r2SCANh run on YB6 (Pm-3m) finished: length of lattice vector a = 4.085 angstrom [measured: a = 4.08 Å (CaB6 type)]
rev-vdW-DF2 run on rock salt CrN (Fm-3m) finished: effective isotropic shear modulus μ = 154 GPa, aggregate Young's modulus = 386 GPa, Poisson's ratio of a randomly oriented polycrystal = 0.255 [measured: Young's modulus 400 GPa (298 K); CrN (Fm-3m): Poisson's ratio 0.22 (film)]
r2SCAN0 run on CsTmZnTe3 (Cmcm) (remark: 4f levels left out) finished: theoretical smallest valence-to-conduction band separation at the same k-point = 3.05 eV
r2SCAN run on AlB2-type ZrB2 (P6/mmm) finished: energy required to separate the solid into free neutral atoms = 7.09 eV/atom [measured: cohesive energy 484.15 kcal/mol (derived from formation enthalpy at 298 K)]
CAM-B3LYP run on calciotantite (CaTa4O11), on the r2SCAN structure finished: theoretical smallest valence-to-conduction band separation at the same k-point = 8.34 eV [measured: band gap 4.4 eV (powder)]
optB86b-vdW run on SrIn2As2 (P63/mmc) finished: effective isotropic shear modulus μ = 29.1 GPa, aggregate Young's modulus = 72.3 GPa, Poisson's ratio of a randomly oriented polycrystal = 0.244, elastic stiffness constant C11 = 87.8 GPa, elastic stiffness constant C12 = 25.9 GPa, elastic stiffness constant C13 = 27.5 GPa
OFR2 run on GaNb4S8 (F-43m) finished: formation energy = -1.1 eV/atom
r2SCANh run on Ba3NiTa2O9 (P-3m1) finished: theoretical smallest valence-to-conduction band separation at the same k-point = 4.78 eV
revTPSS run on sapphire (Al2O3) finished: length of lattice vector a = 4.783 angstrom, lattice constant c = 13.039 angstrom [measured: a = 4.758 Å (sapphire)]
r2SCANh run on HgSb4S8 (C2/c) finished: theoretical smallest valence-to-conduction band separation at the same k-point = 2.49 eV
r2SCAN+D3 run on MgAl2O4 spinel (Fd-3m) (remark: the highest of several) finished: longitudinal optical phonon frequency at the Γ point = 863 1/cm
r2SCAN run on Cs2HgCl4 (Pnma) finished: length of lattice vector a = 9.942 angstrom, b-axis lattice constant = 7.556 angstrom, lattice constant c = 13.669 angstrom [measured: a = 9.814, b = 7.602, c = 13.42 Å (295 K, diffraction, on the paper's own axes)]
r2SCAN0 run on antifluorite K2O finished: formation energy = -1.1 eV/atom [measured: formation enthalpy -86 kcal/mol, or -1.24 eV/atom (298 K)]
r2SCAN+U run on siderite (FeCO3) (R-3c) (remark: in the listed cell's axes, as a mean over any domains of the calculated C2/c structure) finished: elastic stiffness constant C11 = 229 GPa, elastic stiffness constant C12 = 116 GPa, elastic stiffness constant C13 = 81.5 GPa, elastic stiffness constant C33 = 144 GPa, elastic stiffness constant C44 = 39.3 GPa, elastic stiffness constant C66 = 56.8 GPa [measured: C11 229 GPa (by Brillouin spectroscopy), C12 112 GPa (by Brillouin spectroscopy), C13 75 GPa (by Brillouin spectroscopy), C33 125 GPa (by Brillouin spectroscopy), C44 41 GPa (by Brillouin spectroscopy), C66 59 GPa (give or take 3, by Brillouin spectroscopy)]
PBE0 run on sanmartinite (ZnWO4) finished: theoretical bandgap = 5.3 eV
revPBE run on chalcopyrite ZnSnAs2 (I-42d) finished: effective isotropic shear modulus μ = 29.7 GPa, aggregate Young's modulus = 74.1 GPa, Poisson's ratio of a randomly oriented polycrystal = 0.249, elastic stiffness constant C11 = 75.4 GPa, elastic stiffness constant C12 = 35.9 GPa, elastic stiffness constant C13 = 35.8 GPa [measured: Young's modulus 98 GPa]